First-principles data

Fe3As2 in P-3m1
functional: LDA
mean atomic volume: 12.4 Å^3/atom

tetragonal Al$_2$CS in P$\bar{4}$m2, tetragonal
functional: MACE-MPA-0 (machine-learned potential)
mean atomic volume: 15.3 Å^3/atom

hexagonal titanium monoarsenide (TiAs) in P6$_3$/mmc, hexagonal, uniaxial [11$\bar{2}$0] strain of +1.5%
functional: LDA
mean atomic volume: 16.5 Å^3/atom

MgAg2SnTe4 in I-42m
functional: PET-OMAD-S (machine-learned potential)
mean atomic volume: 32.8 Å^3/atom

trigonal Sn$_3$Ag$_2$ in P$\bar{3}$m1, trigonal
functional: MACE-MPA-0 (machine-learned potential)
mean atomic volume: 25.5 Å^3/atom

orthorhombic GeSi$_2$ in Imma, orthorhombic
functional: GFN1-xTB (tight binding)
mean atomic volume: 22.7 Å^3/atom

orthorhombic GaCr in Cmcm, orthorhombic
functional: PBEsol
mean atomic volume: 12.8 Å^3/atom
expt.: GaCr (R-3m): volume = 13.78 Å³/atom (diffraction)

Hg2AsI2 in P-1
functional: vdW-DF3-opt1
mean atomic volume: 32.8 Å^3/atom

monoclinic Pb$_2$SrCs$_2$Se$_4$ in C2/m, monoclinic, (001) biaxial strain, ε = -0.5%
functional: LDA
mean atomic volume: 33.5 Å^3/atom

rhombohedral CdPbSe$_2$ in R$\bar{3}$m, rhombohedral
functional: PBEsol
mean atomic volume: 25.3 Å^3/atom

hexagonal ordered In$_{0.25}$Al$_{0.75}$Se in P6$_3$mc, hexagonal, P = 4.5 GPa
functional: r2SCAN+D3(BJ)
mean atomic volume: 23.3 Å^3/atom

monoclinic SnAuPd$_4$ in C2/m, monoclinic
functional: SevenNet-0 (machine-learned potential)
mean atomic volume: 16.7 Å^3/atom